DFT results

PET-MAD-S 1.6 (machine-learned potential) predicts that Ag2FBr [R-3m] has an average volume per atom of 19 Å^3/atom.
DFT (PBE) predicts that CsVBr3 [P63/mmc] (+3% biaxial strain in the (10-10) plane) (remark: not the ground state) has a calculated bandgap energy of 0.9 eV.
LAK predicts that PdNiGe2 [P21/m] has a density of states within about 0.2 eV of the Fermi energy of 0.340 states/eV per atom.
DFT (PBEsol) predicts that Cd2GaTaAs4 [Pmm2] has a minimum optical phonon frequency ω_min at the Γ point (imaginary modes negative) of 29.83 cm⁻¹.
DFT (PBE) predicts that MnCoSb2As2 [Pm] (external pressure of 4 GPa) has a lattice constant a of 5.518 angstrom, a cell length b of 3.069 angstrom, a length of lattice vector c of 6.222 angstrom, a volumetric mass density of 7.993 g cm⁻³, an average nearest-neighbor distance of 2.425 angstrom and a min. Mn–1NN distance of 2.381 angstrom.
DFT (PBEsol) predicts that vacancy-ordered double perovskite Cs2PtCl6 [Fm-3m] (-1.5% biaxial strain in the (001) plane) has a static k value of 6.
DFT-LDA gives Hg2SSe [R-3m] (fixed Pb2SSe cell) a density of states within about 0.2 eV of the Fermi energy of 0.563 states/eV per atom, a ⟨v_F⟩ of 5.010 10⁵ m/s, an elastic constant C11 of 43.03 GPa, an elastic constant C12 of 18.71 GPa, an elastic constant C13 of 10.32 GPa and an elastic constant C33 of 51.14 GPa.
DFT (PBEsol) predicts that KNaMg2As2 [P4mm] (-1.5% (100) biaxial strain) has an electron band mass of 0.13 m_e.
DFT (PBE) predicts that Li2CdGeSe4 [I-42m] has an elastic constant C33 of 39.83 GPa, an elastic constant C44 of 16.43 GPa, a VRH Poisson's ratio of 0.311, a longitudinal acoustic velocity (polycrystalline average) of 3.528 km/s, a polycrystalline transverse sound velocity of 1.849 km/s and a Θ_D (elastic) of 210.0 K.
SevenNet-l3i5 (machine-learned potential) predicts that SrPbIr2O6 [Pmn21] has a VRH shear modulus G of 52.91 GPa, a polycrystalline Young's modulus (Hill) of 144.1 GPa, a largest normal-mode wavenumber at the simulation cell's Brillouin-zone center of 582.5 cm⁻¹, a VRH Poisson's ratio of 0.362, a longitudinal acoustic velocity (polycrystalline average) of 4.933 km/s and a polycrystalline transverse sound velocity of 2.296 km/s.
PET-OMat-S (machine-learned potential) predicts that CdO [Fm-3m] has an average volume per atom of 14 Å^3/atom. Measurements on CdO (Fm-3m) find a volume of 12.94 Å³/atom (diffraction).
GW (G0W0@LDA) gives InAlP2 [P3m1] a calculated smallest direct gap of 2.333 eV. Experimentally, Al0.5In0.5P (alloy, F-43m) has a smallest direct gap of 2.61 eV (film, 6e+17 carriers per cm³, p-type cladding layer in laser structure, photoreflectance).
mBJ gives YInAlN3 [I4mm] an electron band mass of 0.19 m_e.
LAK gives HfNbC2 [P-6m2] a density of states within about 0.2 eV of the Fermi energy of 0.351 states/eV per atom.
DFT-LDA gives Pb2HfSnO6 [P4/mmm] a formation energy of -2.3 eV atom⁻¹.
PET-OMat-S (machine-learned potential) gives CdZnSe2 [P6_3mc] (+3% (0001) biaxial strain) a minimum optical phonon frequency ω_min at the Γ point (imaginary modes negative) of 32.44 cm⁻¹.